First-principles data

r²SCAN predicts that the (101) face of Sn2Mn in I4/mcm (6.2 Å film) has a WF of 4.31 eV. PBE+D3(BJ) predicts that a 2D sheet of TaS2 in R-3m (3 layers) has a WF of 5.09 eV. In the lab, TaS2 (P63/mmc) shows a work function of 5.6 eV. r²SCAN predicts that the (111) face of Cu3Au-type Pt3V (13.6 Å film) has a WF of 5.18 eV. PBE+U gives the (110) surface of LiCoO2 in P4/mmm (4.2 Å film) (remark: doubtful) a WF of 4.57 eV. Experimentally, LiCoO2 (R-3m) has a work function of 4.36 eV (p-type). LDA gives a film with its surfaces parallel to the (0001) planes of TaSi2 (about 9 Å thick, with Sn for the outermost Si) a WF of 3.88 eV. LDA gives the (10-10) face of hexagonal NiS (6.0 Å film) a WF of 5.43 eV. GGA-PBEsol predicts that the (001) face of Ti4ZrN5 in Immm (15.2 Å film) has a WF of 3.07 eV. GGA-PBE gives a 2D sheet of SnVSe4 in P2/m (2 layers) a WF of 5.48 eV.